First-principles data

When Al1 Cu1 Ir1 Ni1 (F-43m, no. 216) is calculated with RPA@r2SCAN, the enthalpy of formation is -0.39 eV atom⁻¹.
When Ba2 F6 Pb1 (Immm, no. 71) is calculated with LDA (remark: doubtful: it includes the strain energy of another functional's geometry), the enthalpy of formation is -3.59 eV atom⁻¹.
We ran PBEsol on In3 Sn1 (I4/mmm, no. 139) and found that its enthalpy of formation is -0.01 eV atom⁻¹.
We ran HSE06 on RhCu4Al5 (P4/mmm) (remark: doubtful: it includes the strain energy of another functional's geometry) and found that its enthalpy of formation is -0.41 eV atom⁻¹.
When Au1 Ba1 Si1 Zn2 (I4mm, no. 107) is calculated with AM05, the enthalpy of formation is -0.41 eV atom⁻¹.
We ran r2SCAN on As1 Sb1 Sn2 Sr1 (C2/m, no. 12) and found that its enthalpy of formation is -0.55 eV atom⁻¹.
When Ca1 N1 O2 Ta1 (P4mm, no. 99) is calculated with PBEsol, the enthalpy of formation is -2.42 eV atom⁻¹.
When ordered Mg0.75Zn0.25O (R-3m, no. 166) is calculated with LDA, the enthalpy of formation is -2.53 eV atom⁻¹.
When C3 F3 La1 O9 Y2 (Amm2, no. 38) is calculated with PBEsol, the enthalpy of formation is -2.74 eV atom⁻¹.
We ran r2SCAN on AlInSSe2 (Cc) and found that its enthalpy of formation is -0.89 eV atom⁻¹.
We ran PBEsol on Al1 As4 In2 Sc1 (R3m, no. 160) and found that its enthalpy of formation is -0.38 eV atom⁻¹.
We ran r2SCAN+SOC on Al2 Ti3 W1 (P-3m1, no. 164) and found that its enthalpy of formation is -0.38 eV atom⁻¹.
We ran HSE06 on ordered In0.75Ga0.25N (R-3m, no. 166) and found that its enthalpy of formation is 0.24 eV atom⁻¹.
When HfTiO4 (P-421m) is calculated with mBEEF (remark: doubtful: it includes the strain energy of another functional's geometry), the enthalpy of formation is -3.55 eV atom⁻¹. As measured, HfTiO4 (orthorhombic alpha-PbO2 type, disordered, Pbcn) has a formation enthalpy of -2034 kJ/mol (powder, 298 K, oxide-melt solution calorimetry with tabulated oxide enthalpies).
When Y3NbN4 (Cmmm) is calculated with r2SCAN, the enthalpy of formation is -1.75 eV atom⁻¹.
We ran MS1 on ZnZr3 (Pmm2) and found that its enthalpy of formation is -0.03 eV atom⁻¹.
We ran MACE-MPA-0 (machine-learned potential) on Al2 Mn1 V1 (F-43m, no. 216) and found that its enthalpy of formation is -0.21 eV atom⁻¹.
When AgInSnTe4 (I-4) is calculated with r2SCAN, the enthalpy of formation is -0.30 eV atom⁻¹.
When O12 Pb1 Se4 Sn1 (P-1, no. 2) is calculated with SCAN+rVV10, the enthalpy of formation is -1.07 eV atom⁻¹.
We ran HSE06 on Mo2Al (P-3m1) and found that its enthalpy of formation is -0.20 eV atom⁻¹.
We ran PET-OMAD-S (machine-learned potential) on As4 Ga3 In4 P3 (R3m, no. 160) and found that its enthalpy of formation is -0.23 eV atom⁻¹.
When Br3 Zn1 (C2, no. 5) is calculated with HSE06, the enthalpy of formation is -0.84 eV atom⁻¹.
When Li2 Nb5 O16 Ta1 (P1, no. 1) is calculated with vdW-DF2, the enthalpy of formation is -3.07 eV atom⁻¹.
When S4 Se4 Ta1 Ti3 (P3m1, no. 156) is calculated with PBEsol (remark: doubtful: it includes the strain energy of another functional's geometry), the enthalpy of formation is -1.08 eV atom⁻¹.
When dichromium boride (Cr2B) (I4/mcm, no. 140) is calculated with RPA@r2SCAN, the enthalpy of formation is -0.37 eV atom⁻¹.
We ran HSE06 on Ba1 In2 O4 (I41/amd, no. 141) and found that its enthalpy of formation is -1.91 eV atom⁻¹.
When BaMgC2O6 (R-3) is calculated with MACE-MPA-0+D3(BJ) (machine-learned potential), the enthalpy of formation is -2.38 eV atom⁻¹. In experiments on BaMgC2O6 (R-3c), the formation enthalpy is -2351 kJ/mol (298.15 K, temperature dependence of the solubility product).
We ran r2SCAN on MgGa2SiN4 (I-42m) and found that its enthalpy of formation is -0.98 eV atom⁻¹.
We ran r2SCAN on Mo1 Si2 Zr3 (Fmm2, no. 42) and found that its enthalpy of formation is -0.67 eV atom⁻¹.
When Cu4 In2 Sc1 Ti1 (P4/mmm, no. 123) is calculated with r2SCAN, the enthalpy of formation is -0.27 eV atom⁻¹.
When Hg1 Mg2 O6 Zn3 (C2, no. 5) is calculated with HSE06, the enthalpy of formation is -1.58 eV atom⁻¹.
When Ag1 Cu1 Ni1 Ta1 (I-4m2, no. 119) is calculated with PBEsol, the enthalpy of formation is 0.18 eV atom⁻¹.